Simulation summary

Al4 Cu1 Ir1 [R-3m] / revTPSS / atomic volume 16 Å3/atom
Al4 Ni1 Rh1 Ru2 [Pmm2] / r2SCAN+SOC / atomic volume 13 Å3/atom
YVO4 [Cmcm] / DFT-r2SCAN / atomic volume 15 Å3/atom [experiment: YVO4 (I41/amd): volume 13.28 Å³/atom (diffraction)]
AuAsS [Cm] / HSE06+D3(BJ) (remark: doubtful) / atomic volume 19 Å3/atom
As2 B3 N1 [Cmc21] / GFN1-xTB (tight binding) / atomic volume 10 Å3/atom
ordered CdSe0.5S0.5 [C2/m] / DFT-PBEsol / atomic volume 21 Å3/atom
Ag1 Se4 Si1 Tl1 [I-4] / r2SCAN+SOC / atomic volume 26 Å3/atom
AlBiO3 [C2/m], +2% biaxial strain in the (001) plane / DFT (LDA) / atomic volume 12 Å3/atom
Al1 Ba2 O6 Ta1 [Fm-3m], at 10 GPa / rSCAN / atomic volume 12 Å3/atom
Br1 Fr2 I4 P1 [I4mm] / DFT-PBEsol / atomic volume 46 Å3/atom
Ca1 In2 Mg1 [Fm-3m] / B1WC / atomic volume 24 Å3/atom
Zn2GaAl [C2/m] / HISS / atomic volume 16 Å3/atom
ZrS2 [R-3m], +0.5% biaxial strain in the (0001) plane / rVV10 / atomic volume 23 Å3/atom
ordered Cd0.75Hg0.25Se [R3m] / Stillinger-Weber (force field) / atomic volume 28 Å3/atom
Co2Si [P-62m] / HISS / atomic volume 11 Å3/atom [experiment: Co2Si (Pnma): volume 10.89 Å³/atom (diffraction)]
Hf1 Se2 [P63mc] / vdW-DF3-opt1 / atomic volume 25 Å3/atom
Ge4 Ni2 V1 Zr1 [P4mm] / MACE-MPA-0 (machine-learned potential) / atomic volume 15 Å3/atom
Cs1 F6 Ga1 Rb2 [P-1] / DFT-PBEsol / atomic volume 19 Å3/atom
Pb2 Y1 [Cmcm] / vdW-DF3-opt2 / atomic volume 28 Å3/atom [experiment: volume 27.77 Å³/atom (diffraction)]
Al1 Ba2 Bi1 O6 [Fm-3m] / DFT-PBEsol / atomic volume 13 Å3/atom
Cs1 Li1 Te1 [P4/nmm] / MACE-MPA-0 (machine-learned potential) / atomic volume 36 Å3/atom
Nb2W3Mo4 [P-3m1] / PET-MAD-S 1.6 (machine-learned potential) / atomic volume 16 Å3/atom
Ag2 Ge1 S3 [Imm2] / DFT-PBEsol (remark: doubtful: it relaxed to a cell whose proportions differ from the given one's by over 8%) / atomic volume 22 Å3/atom [experiment: Ag2 Ge1 S3 (Cmc21): volume 22.06 Å³/atom (diffraction)]
Cs2 Te5 [C2/m] / DFT-PBEsol / atomic volume 40 Å3/atom